Computed values

LaSi (Cmcm, #63) by MACE-MPA-0 (machine-learned potential) → mean atomic volume 25.3 Å³/atom [measured: LaSi (Pnma): volume = 25.16 Å³/atom (diffraction)]
BaSr4Au2O8 (I4/mmm, #139) by PBEsol → mean atomic volume 15.3 Å³/atom
Zr3Pd2NiAl3 (P-62m, #189) by MACE-MPA-0 (machine-learned potential) (remark: doubtful: it relaxed to a cell whose proportions differ from the given one's by over 8%) → mean atomic volume 17.3 Å³/atom
ScTi2N2 (Immm, #71) by r2SCAN → mean atomic volume 12.4 Å³/atom
Fe4Ga3Ge (P4/mmm, #123) by PBEsol → mean atomic volume 11.6 Å³/atom
Sc3GeTe2 (Fddd, #70) by PET-OMAD-S (machine-learned potential) → mean atomic volume 23.1 Å³/atom
Ni4MnFe3 (I4/mmm) by PET-OMat-S (machine-learned potential) → mean atomic volume 11.3 Å³/atom
Be2Si2As3P (C2, #5) by GAM → mean atomic volume 18.8 Å³/atom
BaZnSe2 (Pnma) by HSE06 → mean atomic volume 29.6 Å³/atom
Al3B2P4As (Cm) by r2SCAN+D3(BJ) → mean atomic volume 16.8 Å³/atom
Sc4ZrCu5 (P4/mmm, #123) by MACE-MPA-0 (machine-learned potential) → mean atomic volume 17.4 Å³/atom
MnSn2 (I4/mcm, #140) by PBEsol → mean atomic volume 18.7 Å³/atom [measured: volume = 20.13 Å³/atom (diffraction)]
La4Hf3 (I4/mmm, #139) by HSE06 → mean atomic volume 30.7 Å³/atom
TaCo2Ni (I-4m2, #119) by PBEsol → mean atomic volume 11.8 Å³/atom
WRh3 (P6_3/mmc, #194) by PET-OMAD-S (machine-learned potential) → mean atomic volume 13.9 Å³/atom [measured: volume = 14.00 Å³/atom (diffraction)]
ZrTiNbSb (I4/mmm, #139) by PET-OMat-S (machine-learned potential) → mean atomic volume 19.8 Å³/atom
perovskite CaNbO3 by MACE-MPA-0 (machine-learned potential) → mean atomic volume 12.6 Å³/atom
Pd2Bi2TeSe (P2_1, #4) by optB88-vdW → mean atomic volume 25.3 Å³/atom
hexagonal VSi2 by PET-MAD-S 1.6 (machine-learned potential) → mean atomic volume 12.4 Å³/atom [measured: volume = 12.82 Å³/atom (diffraction)]
BaAlNbO5 (C2/c, #15) by SevenNet-0 (machine-learned potential) → mean atomic volume 14.7 Å³/atom
MgYPd4Sn2 (C2/m, #12) by SevenNet-0 (machine-learned potential) → mean atomic volume 18.5 Å³/atom
Gd2Pd6In (P-3m1, #164) by HSE06 → mean atomic volume 19.1 Å³/atom
Ta2Co (I4/mcm) by MACE-MPA-0 (machine-learned potential) → mean atomic volume 15.6 Å³/atom [measured: volume = 15.49 Å³/atom (diffraction)]
Ti4Pd (I4/mmm, #139) by PBEsol → mean atomic volume 16.0 Å³/atom
RbNbI5Cl (P1, #1) by PBEsol → mean atomic volume 37.8 Å³/atom
Ba2Cu2SSe2 (P-1, #2) by HSE06 → mean atomic volume 24.7 Å³/atom
In3AlGaP5 (C222_1, #20) by SevenNet-0 (machine-learned potential) → mean atomic volume 24.0 Å³/atom
P2S3 (Pnma, #62) by r2SCAN+D3(BJ) → mean atomic volume 20.3 Å³/atom
Cu2ZnIn2SeS4 (Cm, #8) by MACE-MPA-0 (machine-learned potential) → mean atomic volume 22.3 Å³/atom
V4AuSiB2 (Amm2, #38) by r2SCAN → mean atomic volume 12.3 Å³/atom
Ge4S6SeTe (R3m, #160) by PBEsol → mean atomic volume 20.5 Å³/atom
CaCu2As2 (P4/nmm, #129) by SevenNet-0 (machine-learned potential) → mean atomic volume 18.0 Å³/atom